Task: estimate the DFT (PBEsol) result for FeSbO4 in Cmmm.
Answer: volume 11.1 Å3/atom

Task: estimate the DFT-LDA result for α-GaPO4 in P3121 (+3.6% biaxial strain in the (0001) plane, other dimensions held).
Answer: energy relative to the unstrained structure 6.239 meV/atom and half-trace of the in-plane stress tensor (compression negative) 2.577 GPa

Q: What does DFT (r2SCAN) give for GeBi4Te7 in P-3m1 (-3% biaxial strain in the (0001) plane)?
A: The computed electronic band gap is 0.61 eV.
In experiments on unstrained GeBi4Te7 (P-3m1), the band gap is 0.21 eV (powder, temperature dependence of resistivity in the intrinsic region).

Q: What does PET-OMAD-S (machine-learned potential) give for titanium monosilicide in Cmmm (remark: without LO-TO splitting)?
A: The highest optical phonon frequency at Γ is 368 cm^-1.

Q: What does r2SCAN+rVV10 give for Sb2GaP2As in Cm (remark: doubtful: it includes the strain energy of another functional's geometry)?
A: The formation energy from the elements is 0.07 eV atom⁻¹.

Q: What does SevenNet-l3i5 (machine-learned potential) give for Ga$_3$P$_2$N in Cc (-2.4% uniaxial strain along [010], other dimensions held)?
A: The energy relative to the unstrained structure is 4.498 meV/atom and the σ (uniaxial, tension positive) is -3.495 GPa.

Task: estimate the DFT (PBE) result for Fe2Mo in P63/mmc (remark: doubtful).
Answer: magnetic moment per atom 0.39 Bohr magnetons per atom

Task: estimate the DFT (PBEsol) result for TiCrRuN$_3$ in P3m1 (at 6 GPa).
Answer: magnetic moment per atom 0.49 Bohr magnetons per atom